{"formula": "Ca3Ga2Si3O12", "sg": "Ia-3d", "xc": "HSE06", "calculated least direct gap [eV]": 6.42, "density [g/cm³]": 4.13, "energy above competing phases [meV/atom]": 3}
{"formula": "CuInSnS₄ (110)", "sg": "#91", "xc": "r²SCAN+rVV10", "surface energy [J/m2]": 0.61}
{"formula": "niobium iron antimonide half-Heusler", "xc": "r²SCAN+rVV10", "volume [Å³/atom]": 17.2}
{"formula": "ScHf (101̄0)", "sg": "#187", "xc": "r2SCAN", "surface energy [J/m2]": 1.63}
{"formula": "B2 ruthenium monoaluminide (110)", "sg": "#221", "xc": "the study of adsorption in HSE06+D4 (starting from r²SCAN's structures)", "adsorption energy of CO by HSE06+D4 [eV]": -2.583}
{"formula": "Ca2LaSi4", "sg": "Immm", "xc": "r²SCAN, Reuss's bound at 300 K", "Reuss bulk modulus at 300 K by r2SCAN [GPa]": 64.6}
{"formula": "Mn₃Fe₄", "sg": "#139", "xc": "r2SCAN", "volume [Å³/atom]": 12.6}
{"formula": "V₂B₃", "sg": "#63", "case": "Ru at infinite dilution", "xc": "r2SCAN", "heat of solution of Ru on V's site [eV]": -0.06, "heat of solution of Ru on V's site at saturation [eV]": 0.26, "change of volume by one atom of Ru on V's site [Å³]": 1.3}
{"formula": "thortveitite (Sc2Si2O7)", "sg": "C2/m", "case": "(110) surface", "xc": "RPBE", "adsorption energy of H2O by RPBE [eV]": -0.74}
{"formula": "Hf₇N₈", "sg": "#2", "xc": "r2SCAN", "energy of formation [eV/atom]": -1.94}
{"formula": "Gd₃SnN (111)", "sg": "#221", "xc": "r2SCAN", "surface energy [J/m2]": 1.17}
{"formula": "CaPtZn (210)", "sg": "#62", "xc": "r2SCAN", "surface energy [J/m2]": 0.94}
{"formula": "Y₄CuTe", "sg": "#62", "xc": "r²SCAN+rVV10", "energy of formation [eV/atom]": -0.59}
{"formula": "Ba₂CoO₄", "sg": "#14", "xc": "r²SCAN+U", "largest atomic moment [μB]": 2.94, "magnetisation [T]": 0.00, "lead of parallel spins over the best other order [meV per magnetic atom]": -9, "measured": "ordered moment = 2.69 μB (monoclinic, single crystal, for Co, 5 K, single-crystal neutron diffraction)"}
{"formula": "Zr₃SnMo₈O₃₂", "sg": "#5", "xc": "r²SCANh", "energy of formation [eV/atom]": -2.36}
{"formula": "MgPt₂Ga₂", "sg": "#59", "xc": "r2SCAN", "energy of formation [eV/atom]": -0.73}